Computed values

Experimentally, unstrained HgTe (F-43m) has a band gap of 0 eV (a semimetal, at an unstated temperature). HgTe in P3$_2$21, #154 (-1% biaxial strain parallel to (11$\bar{2}$0)) was studied in DFT-HSE06, where its theoretical minimum direct band gap equals 1.356 eV, its strain energy equals 0.991 meV per atom and its average in-plane normal stress (+ tensile, − compressive) equals -0.391 GPa.
In experiments on unstrained BeTe (F-43m), the smallest direct gap is 4.1 eV (298 K). BeTe in F-43m (+4.5% shear strain between [110] and [001]) was studied in r²SCAN+D3(BJ)-ATM, where its theoretical minimum direct band gap equals 3.533 eV.
Experimentally, BiNbO4 (P-1) has a band gap of 3.36 eV (powder, diffuse reflectance). Within TASK, BiNbO$_4$ in Pbcn, #60 is found to have a theoretical minimum direct band gap of 3.432 eV.
Within DFT-HSE06, MgLa$_2$SnO$_6$ in R$\bar{3}$, #148 is found to have a theoretical minimum direct band gap of 6.105 eV.
BaBeSbH in P3m1, #156 (in the SrBeSbH lattice) was studied in DFT-r2SCAN, where its theoretical minimum direct band gap equals 2.379 eV.
KAuO$_2$ in Cmcm, #63 (+0.75% biaxial strain parallel to (001)) was studied in DSH, where its theoretical minimum direct band gap equals 5.805 eV.
ordered HgS$_{0.5}$Te$_{0.5}$ in P$\bar{4}$m2, #115 (+1% biaxial strain parallel to (001)) was studied in SOGGA11-X, where its theoretical minimum direct band gap equals 1.429 eV, its strain energy equals 0.913 meV per atom and its average in-plane normal stress (+ tensile, − compressive) equals 0.509 GPa.
As measured, unstrained BeO (wurtzite, P63mc) has a band gap of 10.6 eV. BeO in P42/mnm (-1% uniaxial strain along [110]) was studied in DFT-r2SCAN, where its theoretical minimum direct band gap equals 8.161 eV.
Bi$_3$O$_4$Br in P4/mmm, #123 was studied in GW (G₀W₀@r²SCAN), where its theoretical minimum direct band gap equals 2.425 eV and its optical transition energy (median) equals 6.802 eV.
ordered Cs$_{0.5}$Rb$_{0.5}$AsF$_4$ in C2, #5 was studied in PBE0, where its theoretical minimum direct band gap equals 7.003 eV.
Within r²SCAN50, Cs3P in P6/mmm is found to have a theoretical minimum direct band gap of 1.017 eV.
Within DFT-PBEsol, SrScAlTeSe$_3$ in Aem2, #39 is found to have a theoretical minimum direct band gap of 1.894 eV.
SrAuF5 in P-1 was studied in evGW0@PBEsol, where its theoretical minimum direct band gap equals 7.138 eV.
Within GW (G₀W₀@PBE), RbAuSe in Cmcm, #63 (in the CsAuSe lattice) is found to have a theoretical minimum direct band gap of 3.264 eV.
Within DFT-PBEsol, NaInTe$_2$ in I$\bar{4}$2d, #122 is found to have a theoretical minimum direct band gap of 1.296 eV.
Measurements on GaAl2N3 (alloy, P63mc) find a band gap of 4.87 eV (film, optical transmittance and reflectance). GaAl$_2$N$_3$ in P3m1, #156 (-2% uniaxial deformation along [0001]) was studied in GLLB-SC, where its theoretical minimum direct band gap equals 5.041 eV.
TaNbO2Br4I2 in Cm (-0.8% uniaxial strain along [001]) was studied in HSEsol, where its theoretical minimum direct band gap equals 1.792 eV.
PbSnS$_2$ in Amm2, #38 was studied in WC, where its theoretical minimum direct band gap equals 0.757 eV.
Experimentally, unstrained In2O3 (bixbyite, Ia-3) has a band gap of 2.9 eV. bixbyite In$_2$O$_3$ (+2.4% biaxial strain parallel to (001)) was studied in r²SCAN+D4, where its theoretical minimum direct band gap equals 1.479 eV.
Cs2AuI in R-3m was studied in DFT-HSE06, where its theoretical minimum direct band gap equals 3.672 eV.
LuTlS2 in R-3m (on the lattice of LaTlS2) was studied in HSE03, where its theoretical minimum direct band gap equals 2.284 eV.
ordered Mg$_{0.75}$Cd$_{0.25}$Te$_{0.25}$S$_{0.75}$ in R3m, #160 (uniaxial [11$\bar{2}$0] strain of +1%, laterally clamped) was studied in DFT-HSE06, where its theoretical minimum direct band gap equals 2.533 eV.
Within DFT-PBEsol, ordered Mg$_{0.2}$Zn$_{0.8}$S$_{0.8}$Se$_{0.2}$ in R3m, #160 (+1% biaxial strain parallel to (0001)) is found to have a theoretical minimum direct band gap of 1.591 eV.
As measured, CuAlTe2 (chalcopyrite, I-42d) at ambient pressure has a band gap of 2.06 eV (300 K). Within DD-PBE0, CuAlTe2 in Pm (at 0.5 GPa) is found to have a theoretical minimum direct band gap of 1.457 eV.